C10H9BrClNO2 (P21): theory against experiment

Volume. In the lab it is 10.69 Å³/atom (110 K, diffraction). Calculations give 10.34 Å³/atom with r²SCAN+rVV10, 10.47 Å³/atom with rVV10, 10.06 Å³/atom with PET-OMAD-S+D3(BJ) (machine-learned potential), 10.46 Å³/atom with r²SCAN+D3(BJ), 10.34 Å³/atom with r²SCAN+rVV10+SOC and 10.8 Å³/atom with HSE06+D3.